When an In-on-Pd substitution in CaPdSi (space group P21/c, No. 14) (substitution level 1/8) is calculated with hybrid DFT (HSE06), the DOS within ~0.4 eV of EF is 0.284 states/eV per atom.

When Nb6AlSi2C3 (space group Cmcm, No. 63) is calculated with DFT (r2SCAN), the mean nearest-neighbour (NN) distance of silicon for a coordination number of 12 is 2.941 Å.

When a Sn-on-As substitution in chalcopyrite MgSiAs2 (space group I-42d, No. 122) (with 3.12% tin) is calculated with B3LYP, the calculated largest Eg near the Fermi energy is 1.296 eV, the calculated highest occupied to lowest unoccupied eigenvalue gap is 1.296 eV, the total spin magnetic moment of the cell is 1 Bohr magnetons and the maximum local spin moment is 0.216 Bohr magnetons. As measured, undoped MgSiAs2 (I-42d) has an optical gap of 1.83 eV (at an unstated temperature).

When ScGeO (space group P4/nmm, No. 129) is calculated with DFT (r2SCAN), the DOS within ~0.2 eV of EF is 0.179 states/eV per atom.